Computed values

At the PBEsol level, fcc calcium(110) surface (No. 225) (slab thickness = 13.5 Å) shows a DOS near E$_{F}$ (about ±0.2 eV) of 1.388 states/eV per atom.

At the GFN1-xTB (tight binding) level, Si$_{3}$Ge (No. 115) shows a Hill-averaged shear modulus G$_{H}$ of 42.81 GPa, a Hill Young's modulus E$_{H}$ of 109.2 GPa, a ΔH$_{mix}$ from the Fd-3m end members Si and Ge of -71.55 meV/atom, a Poisson's ratio (Hill) of 0.275, a polycrystalline longitudinal sound velocity of 6.915 km s⁻¹ and an isotropic aggregate V$_{S}$ of 3.850 km s⁻¹.

At the PET-OMat-S (machine-learned potential) level, a neutral vacancy on the tantalum sublattice (site 4 of 4) in TaSSe (No. 156) (36-atom simulation cell, with respect to the elemental phases) (remark: doubtful: it includes the strain energy of another functional's geometry) shows a defect formation energy of 3.84 eV.

According to PBEsol, orthorhombic ZnSb (Pbca) has a volume of 23.8 Å^3/atom. Measurements on it find a volume of 24.41 Å³/atom (diffraction).

According to PBE, PdCoOSe (R3m) (remark: without LO-TO splitting) has a highest Γ-point phonon frequency of 555 1/cm.

At the PBE level, a (10-11)-oriented film of In (indium) (approximately 12 Å thick, with Sb on the outermost In sites) shows a mean nearest-neighbour distance of 3.242 Å, a thickness d from the bottommost to the topmost atom of 8.432 Å and a minimum distance d$_{min}$ from a substitution site to any atom in the rest of the slab of 3.242 Å.

According to LDA, the (11-20) surface of CdHgSe2 (P3m1) (6.5 Å film) has a CBM depth below vacuum of 4.54 eV.

At the LDA level, SrSi$_{2}$ (strontium disilicide) (No. 141) shows a volume of 21.5 Å^3/atom. In the lab, it shows a volume of 22.63 Å³/atom (diffraction).

At the PBE level, a (110) slab of InN (indium nitride) (No. 216) (slab thickness = 7.0 Å) shows a calculated energy gap of 0.73 eV. Measurements on bulk InN (zincblende, F-43m) find a band gap of 0.61 eV (direct).

According to MEAM (force field), the (110) surface of Pd (Fm-3m) (5.5 Å film) has a surface energy σ of 1.73 J/m². Experiment gives Pd (fcc, Fm-3m) a mean surface energy of 2.1 J/m².

According to HSE06, Ge$_{5}$Si (No. 156) has a calculated energy gap of 0.81 eV.

According to PW91, ScIn$_{2}$Cu$_{3}$O$_{6}$(010) surface (No. 12) (slab thickness = 4.9 Å) has a VBM depth below vacuum of 4.64 eV.